First-principles data

Calculations on TiTaCu2 (space group Fm-3m) with PBEsol yield a cell volume per atom of 14.3 A^3/atom.
Calculations on alpha-NiS (space group P63/mmc) with MACE-MPA-0 (machine-learned potential) yield a cell volume per atom of 13.5 A^3/atom. Experiment gives it a volume of 13.71 Å³/atom (300 K, diffraction).
Calculations on LaMg3 (space group Fm-3m) with r²SCAN yield a cell volume per atom of 26.2 A^3/atom. Measurements on LaMg3 (Fm-3m) find a volume of 26.16 Å³/atom (diffraction).
Calculations on BaSr3S4 (space group Pm-3m) with r²SCAN yield a cell volume per atom of 29.2 A^3/atom.